Simulation summary

| crystal | symmetry | case | theory | remark | result | expt. |
|---|---|---|---|---|---|---|
| LaH2F | P6/mmm | neutral La vacancy, 32-atom cell, from the pure elements | SevenNet-0 (machine-learned potential) | - | defect formation enthalpy ΔHf 7.83 eV | - |
| Hf2ZrS4Te2 | C2/m, monoclinic | two-dimensional (2D) nanosheet, 2 ML | PBE+D3(BJ) | - | E_vac − E_CBM 5.11 eV | - |
| O3-NaRhO2 | - | at a (0001) biaxial strain of -3% | HSE06@PBE | - | calculated largest eigenvalue gap in the neighborhood of the Fermi level 3.268 eV; calculated HOMO-LUMO gap 3.268 eV | unstrained NaRhO2 (R-3m): band gap 1.8 eV (298 K, UV-vis diffuse reflectance) |
| KLaSi2O6 | Pmn21, orthorhombic | - | PBEsol | - | V/N 15.6 Å³/atom | - |
| Sn2SiGe3 | P3m1, trigonal | - | PBE | - | lattice parameter a 4.248 Å; length of lattice vector c 10.45 Å; density ρ 4.917 g/cm3; mean NN distance 2.576 Å; minimum pair distance r_min (H atoms omitted) 2.500 Å | - |
| Al4TaNb3O16 | Immm | - | r²SCAN | - | average distance from Ta to its 6 nearest neighbors 1.981 Å | - |
| iridium(IV) oxide (IrO2) | P42/mnm, tetragonal | (110) surface plane, slab thickness = 12.8 Å | r²SCAN | - | E_vac − EF 6.04 eV | - |
| Pr | P63/mmc | - | r2SCAN+rVV10 | doubtful | V/N 36.9 Å³/atom | Pr (Fm-3m): volume 34.37 Å³/atom (diffraction) |
| InGaSeTe | R3m, rhombohedral | I on the Te site, -1.5% biaxial strain in the (0001) plane (indexed on the ordered cell), 25% I doping | r2SCAN+D4 | - | calculated largest eigenvalue gap in the neighborhood of the Fermi level 0.765 eV; calculated HOMO-LUMO gap 0.000 eV | - |
| ZrTiSi2 | Pmc21, orthorhombic | (010) surface plane, slab thickness = 15.5 Å | optB88-vdW | - | electronic density of states near the Fermi level (within about 0.2 eV) 0.630 states/eV per atom | - |
| MgCdGe2As4 | I-4, tetragonal | - | PBEsol | - | polycrystalline transverse sound velocity 2.345 km/s; Debye temperature from elastic constants 267.6 K | - |
| Al3InP4 | P-43m, cubic | - | r²SCAN | - | polycrystalline transverse sound velocity 3.906 km/s; Debye temperature from elastic constants 464.2 K | - |
| Al3NPAs | P3m1, trigonal | (11-20) surface plane, slab thickness = 3.7 Å | WC | - | calculated band gap 1.65 eV | - |
| rock-salt HfN | Fm-3m | (001) surface, 4.5 Å film | PBE | - | mean NN distance 2.249 Å; z_max − z_min of the slab's atomic positions 2.384 Å; shortest interatomic distance d_min 2.249 Å | - |
| LaAuAl3 | I4mm, tetragonal | (100) surface plane, slab thickness = 8.8 Å | PBE | - | mean NN distance 2.724 Å; z_max − z_min of the slab's atomic positions 6.844 Å; shortest interatomic distance d_min 2.510 Å | - |
| alpha-trisilicon tetranitride | - | Sb on the Si site (site 2 of 2), 1 out of 12 | r2SCANh | - | calculated largest eigenvalue gap in the neighborhood of the Fermi level 1.829 eV; calculated HOMO-LUMO gap 1.356 eV; total spin moment per cell 1 μ_B; maximum local spin moment 0.236 μ_B | undoped Si3N4 (P31c): optical gap 5.6 eV (powder, diffuse reflectance edge) |